Simulation summary

Task: estimate the rigid-ion Morse (force field) result for CaO [P63/mmc] (remark: without LO-TO splitting).
Answer: maximum zone-center phonon frequency (no LO-TO splitting) 509 cm^-1
Experiment gives CaO (Fm-3m) a highest zone-centre phonon of 295 cm⁻¹ (infrared dielectric response).

Q: What does DFT-LDA give for Hf2CO [#129] (at the lattice parameters of Hf2CN)?
A: The near-Fermi-level density of states (DOS, window half-width ≈ 0.2 eV) is 0.318 states/eV per atom.

Q: What does HSE06 hybrid DFT give for CN [#58] (biaxial ε_∥ = -3%, (010) plane)?
A: The longest C–neighbour distance in the first coordination sphere is 1.586 angstrom and the ε_zz (z normal to the (010) plane) is 1.785 %.

Task: estimate the DFT (PBEsol) result for Al2TiLa5C2 [#139].
Answer: formation energy per atom -0.16 eV/atom

Task: estimate the DFT (PBEsol) result for GaLiSeS [#24] (biaxial ε_∥ = -1.5%, (001) plane) (remark: without LO-TO splitting).
Answer: maximum zone-center phonon frequency (no LO-TO splitting) 389 cm^-1

Q: What does HSE06 hybrid DFT give for AgMgSeSO6 [#8]?
A: The formation energy per atom is -1.10 eV/atom.

Task: estimate the r2SCAN meta-GGA result for Cu2LaSrSb2 [#164].
Answer: ρλ along the c-axis 158.7 10⁻¹⁶ Ω m²

Q: What does r²SCAN+rVV10 give for W2SeS2Te [#8]?
A: The atomic volume is 20.7 Å³ per atom.

Task: estimate the DFT-LDA result for SnIrSc [#216].
Answer: incompressibility 137 GPa

Q: What does rev-vdW-DF2 give for WSSe [R3m]?
A: The lowest optical phonon frequency at Γ (imaginary shown as negative) is 199.6 cm^-1.

Task: estimate the DFT (PBEsol) result for NaCs2P [#194].
Answer: C33 5.35 GPa, C44 9.72 GPa, frequency of the highest optical mode at Γ in the computed cell 180.1 cm^-1, Poisson's ratio (Voigt–Reuss–Hill average) 0.226, polycrystalline longitudinal elastic wave velocity v_l 2.164 km/s and polycrystalline shear wave velocity 1.287 km/s

Q: What does DFT (PBEsol) give for L12 Ni3Ge (-0.8% uniaxial strain parallel to [111])?
A: The near-Fermi-level density of states (DOS, window half-width ≈ 0.2 eV) is 0.587 states/eV per atom, the mean carrier speed at the Fermi energy is 1.453 10⁵ m/s, the strain-induced change in total energy is 0.686 meV per atom and the applied uniaxial stress (σ > 0 for tension) is -2.521 GPa.

Task: estimate the DFT-LDA result for ZrHfCSb [#186].
Answer: atomic volume 16.9 Å³ per atom

Task: estimate the PET-OMAD-S (machine-learned potential) result for Mg2Ge2As3P [#5].
Answer: formation energy per atom -0.25 eV/atom

Task: estimate the DFT (PBEsol) result for SnGaAg2Ba [#44].
Answer: intrinsic resistivity at 300 K 50.9 μΩ·cm

Q: What does HSE12s give for Pt2InGa [P4/mmm]?
A: The theoretical bandgap is 0.00 eV.

Q: What does r2SCAN meta-GGA give for Ni (nickel) [#223] (remark: without LO-TO splitting)?
A: The maximum zone-center phonon frequency (no LO-TO splitting) is 362 cm^-1.

Q: What does PET-MAD-S 1.6 (machine-learned potential) give for AgPtCuAl [Pmmm] (remark: doubtful: the cell and its end members may not have kept one structure)?
A: The energy of mixing ΔE_mix (reference states: Pt2CuAl and Ag2CuAl, both in space group P4/mmm) is -6.204 meV per atom.

Q: What does r2SCAN meta-GGA give for In2AlTe2S2 [#8]?
A: The formation energy per atom is -0.57 eV/atom.

Task: estimate the optB86b-vdW result for CuAl2-type NiTa2.
Answer: atomic volume 15.5 Å³ per atom
In experiments on it, the volume is 15.69 Å³/atom (diffraction).

Q: What does r2SCAN meta-GGA give for In5PAs2Sb2 [#12] (+2.25% shear, axes [001] and [010])?
A: The mean NN distance is 2.814 angstrom, the d_min(Sb–first shell) is 2.955 angstrom and the longest Sb–neighbour distance in the first coordination sphere is 3.152 angstrom.

Task: estimate the HSE06 hybrid DFT result for InGa4N3As2 [R3m].
Answer: theoretical bandgap 0.00 eV

Task: estimate the r²SCAN+rVV10 result for C54-titanium disilicide (biaxial ε_∥ = -0.8%, (100) plane).
Answer: near-Fermi-level density of states (DOS, window half-width ≈ 0.2 eV) 0.335 states/eV per atom, strain-induced change in total energy 2.450 meV per atom and average in-plane stress (σ_xx + σ_yy)/2 (tensile > 0) -3.269 GPa

Q: What does SOGGA give for BiHgRbBr3Cl3 [#1]?
A: The relative permittivity ε_r (electronic contribution, averaged over directions) is 3.451 and the static refractive index n(0) averaged over directions is 1.858.

Task: estimate the DFT (PBEsol) result for Nb4Co3Ir5 [P2/m].
Answer: near-Fermi-level density of states (DOS, window half-width ≈ 0.4 eV) 1.312 states/eV per atom, spin polarisation near the Fermi level -9.19 % and frequency of the highest optical mode at Γ in the computed cell 350.4 cm^-1

Q: What does r²SCAN+rVV10 give for Ag2BaP4 [#70]?
A: The atomic volume is 22.5 Å³ per atom.

Q: What does SevenNet-0 (machine-learned potential) give for CrAl3Ga [R-3m]?
A: The Voigt–Reuss–Hill shear modulus is 49.36 GPa, the aggregate Young's modulus Y (VRH) is 129.1 GPa, the frequency of the highest optical mode at Γ in the computed cell is 429.2 cm^-1, the Poisson's ratio (Voigt–Reuss–Hill average) is 0.308, the polycrystalline longitudinal elastic wave velocity v_l is 6.860 km/s and the polycrystalline shear wave velocity is 3.616 km/s.

Task: estimate the DFT (PBEsol) result for TiTa4NbC6 [P3m1] (remark: without LO-TO splitting).
Answer: maximum zone-center phonon frequency (no LO-TO splitting) 692 cm^-1

Q: What does r2SCAN meta-GGA give for VCo2Zn [P4/mmm] (+3% shear strain between [110] and [001]) (remark: without LO-TO splitting)?
A: The maximum zone-center phonon frequency (no LO-TO splitting) is 295 cm^-1.

Q: What does PET-OMat-S (machine-learned potential) give for SnGaAgSc [#47] (remark: without LO-TO splitting)?
A: The maximum zone-center phonon frequency (no LO-TO splitting) is 223 cm^-1.

Q: What does AM05 give for AlAgZr2 [#65]?
A: The theoretical bandgap is 0.00 eV.

Q: What does r2SCAN meta-GGA give for Mo3Cu2 [I4/mmm]?
A: The lowest optical phonon frequency at Γ (imaginary shown as negative) is 124.3 cm^-1.